Computed values

| Compound | Symmetry | Case | Theory | Remark | Result | measured |
|---|---|---|---|---|---|---|
| TiHfSn2O6 | I4mm, #107 | - | HSE03 | - | calculated electronic band gap 2.2 eV | - |
| HfTi3NbN5 | R3m | -0.5% biaxial strain in the (0001) plane | GGA-PBE | - | density of states N(E) averaged over approximately E_F ± 0.2 eV 0.402 states/eV per atom; strain energy 0.847 meV per atom; average in-plane stress (σ_xx + σ_yy)/2 (tensile > 0) -2.390 GPa | - |
| CuMnSSe | - | isolated sheet | GGA-PBEsol | not the ground state | magnetic moment per atom 1.0 Bohr magnetons per atom | - |
| Cd5S3SeTe | Imm2, #44 | - | GGA-PBEsol | - | atomic volume 27 Å^3/atom | - |
| GaAlIn2SSe3 | P3m1, #156 | +0.8% strain applied along the [1-100] axis | PBE+D3(BJ) | - | atomic volume 26 Å^3/atom | - |
| NbTaN2 | P2/m, #10 | - | PET-OMat-S (machine-learned potential) | - | atomic volume 11 Å^3/atom | - |
| wurtzite CdS | P63mc | - | MACE-MPA-0 (machine-learned potential) | - | atomic volume 26 Å^3/atom | volume = 25.12 Å³/atom (diffraction) |
| SnZn2Hg | F-43m, #216 | under 2 GPa | GGA-PBEsol | doubtful | density of states N(E) averaged over approximately E_F ± 0.2 eV 0.371 states/eV per atom | - |
| WGeSi | Cm, #8 | - | PET-OMat-S (machine-learned potential) | - | formation energy per atom -0.1 eV atom⁻¹ | - |
| AlGaNAs | R3m, #160 | -1% strain applied along the [0001] axis | GGA-PBE | - | calculated electronic band gap 0.0 eV | - |
| NbTi9 | P-6m2, #187 | - | rev-vdW-DF2 | - | calculated electronic band gap 0.0 eV | Nb0.1Ti0.9 (alloy): band gap = 0 eV (a metal, no gap) |
| NiPtMn2Sb2 | P-62m, #189 | - | SCAN | - | magnetic moment per atom 1.4 Bohr magnetons per atom | - |
| RuSnSr2O6 | C2/m, #12 | - | GGA-PBEsol | - | density of states N(E) averaged over approximately E_F ± 0.2 eV 0.487 states/eV per atom; spin polarization ratio near the Fermi energy -99.42 %; highest spin magnetic moment among all atomic sites 1.055 μB | - |
| NaCsGe2Br6 | Pm, #6 | - | r²SCAN | - | m_e* 0.58 m0 | - |
| Sn2V3Nb3 | R32, #155 | under biaxial strain of +1.6% in the (0001) plane | RPBE | - | calculated electronic band gap 0.0 eV | - |
| AgAl | C2/m, #12 | under biaxial strain of +1% in the (100) plane | PET-MAD-S 1.6 (machine-learned potential) | - | strain energy 1.100 meV per atom; average in-plane stress (σ_xx + σ_yy)/2 (tensile > 0) 1.061 GPa | - |
| Fe6CoPd5 | P4/mmm | - | EAM (force field) | - | Hill shear modulus 50.51 GPa; Young's modulus (Voigt–Reuss–Hill average) 137.7 GPa; c11 214.9 GPa; c12 146.1 GPa; c13 154.5 GPa; c33 180.5 GPa | - |
| Fe2RuPd | Pmmm | - | LDA | - | density of states N(E) averaged over approximately E_F ± 0.2 eV 1.206 states/eV per atom; average band velocity magnitude at E_F 2.655 10⁵ m/s; spin polarization ratio near the Fermi energy 8.56 %; highest spin magnetic moment among all atomic sites 1.955 μB | - |
| TiZrHf2O8 | Pmm2, #25 | under biaxial strain of -2% in the (001) plane | GGA-PBE | - | a 3.891 Å; cell parameter along the b axis 6.240 Å; unit-cell edge length c 9.820 Å; mass per unit volume 4.346 g/cm^3; mean NN distance 1.935 Å; shortest Zr–neighbor distance in the first coordination shell 1.959 Å | - |
| GaCd2CuS4 | I-42m, #121 | under biaxial strain of -2.4% in the (100) plane | PET-MAD-S 1.6 (machine-learned potential) | - | atomic volume 21 Å^3/atom | - |
| MnFeLa2O6 | Fm-3m, #225 | - | LDA | - | formation energy per atom -2.8 eV atom⁻¹ | - |
| Nb3Sb | Pm-3n | -1% biaxial strain in the (111) plane | r²SCAN | - | atomic volume 18 Å^3/atom | unstrained Nb3Sb (Pm-3n): volume = 18.24 Å³/atom (diffraction) |
| TaTiCN | R3m, #160 | under 4 GPa | LDA | - | atomic volume 10 Å^3/atom | - |
| Sn2SiGeS8 | Imm2, #44 | - | GGA-PBEsol | - | formation energy per atom -0.2 eV atom⁻¹ | - |